Calculations on tetragonal Al$_3$Ga$_4$P$_7$ in I$\bar{4}$m2 with PET-OMat-S (machine-learned potential) yield an energy of formation of -0.51 eV/atom.

With PBEsol+SOC, we obtain for tetragonal Au$_2$Ho in I4/mmm a largest spin moment on one atom of 3.488 μB and a largest orbital moment on one atom, in size of 3.593 μB. Experimentally, Au2Ho (I4/mmm) has an ordered moment of 6.4 μB (for Ho, neutron powder diffraction).

Calculations on the (010) monoclinic BrCaI$_2$Rb surface in P2$_1$/m (6.9 Å thin film) with DFT-PBEsol yield an electron affinity of 2.50 eV.

Calculations on neutral Y$_\text{Te}$ in tetragonal AsTeY in P4/nmm (48-atom cell, μ$_i$ = μ$_i$(pure element)) with DFT (r2SCAN) (remark: doubtful: the cells may differ in a second way, such as a distortion that only some of them made, so their differences needn't come from the stated change) yield a defect formation energy of 0.76 eV.

With rev-vdW-DF2, we obtain for Pb$_\text{Cu}$ in tetragonal CuGaHg$_2$Te$_4$ in I$\bar{4}$2m (1-in-4 replacement) (remark: doubtful: it includes the strain energy of another functional's geometry) a substitution energy of 0.82 eV.

With EAM (force field), we obtain for the (11$\bar{2}$0) rhombohedral Ag$_3$Cu surface in R$\bar{3}$m (7.0 Å thin film) a surface energy of 1.03 J/m2.

Calculations on the (001) tetragonal Ir$_2$V surface in I4$_1$/amd (11.5 Å thin film) with v2-sregTM yield a calculated band gap of 0.00 eV.

Calculations on orthorhombic Ag$_7$AuSn in Imm2 with hybrid DFT (HSE06) yield a density of states within about 0.4 eV of the Fermi level of 0.228 states/eV per atom and an energy of mixing from Au8Sn and Ag8Sn in the I4/mmm structure of -18.65 meV/atom.

Calculations on P$_\text{O}$ (next to 1 Te) in γ-tellurium(IV) oxide (6.25% P doping) with DFT (r2SCAN) yield a lattice constant a of 4.502 Å, a lattice constant b of 4.992 Å, a lattice constant c of 8.964 Å, a mean distance from the doped site to its nearest neighbour of 2.448 Å and a change in volume per atom of 5.890 %.

With DFT-PBEsol, we obtain for neutral Vac$_\text{S}$ (5-fold site) in cubic S$_8$Sc$_6$Zr in Fm$\bar{3}$m (30-atom host supercell) a density of states within about 0.4 eV of the Fermi level of 0.471 states/eV per atom.

Calculations on the (010) surface of LaYFe2CGe2 in Cm (8.0 Å film) with DFT-PBEsol yield a surface energy of 1.99 J/m2.

Calculations on orthorhombic HgPbSSe$_4$Sn$_4$Te in Cmmm with PET-MAD-S 1.6 (machine-learned potential) yield an energy of formation of -0.38 eV/atom.

Calculations on La2RuZn3 in R-3m with r2SCAN-L yield a density of states within about 0.4 eV of the Fermi level of 0.780 states/eV per atom.

Calculations on neutral In$_\text{Au}$ in tetragonal Au$_2$In$_3$Sn in P$\bar{4}$m2 (24-atom host supercell) with DFT (r2SCAN) yield a mean outward shift of the defect site's first shell of neighbours of 0.111 Å and a largest shift of a host atom of 0.136 Å.

Calculations on cubic Ni$_4$O$_8$SiSn in F$\bar{4}$3m with DFT (r2SCAN) yield an energy of formation of -1.69 eV/atom.

With GAM, we obtain for rhombohedral Co$_2$Fe in R3m a density of states within about 0.4 eV of the Fermi level of 1.006 states/eV per atom, a spin polarisation near the Fermi level of -75.44 % and a largest spin moment on one atom of 2.956 μB.